TmB2C2 (P4/mbm): theory against experiment

### Volume
| source | value | notes |
|---|---|---|
| PBE | 9.88 Å³/atom | calculated |
| r2SCAN | 9.78 Å³/atom | calculated |
| lab | 9.86 Å³/atom | diffraction |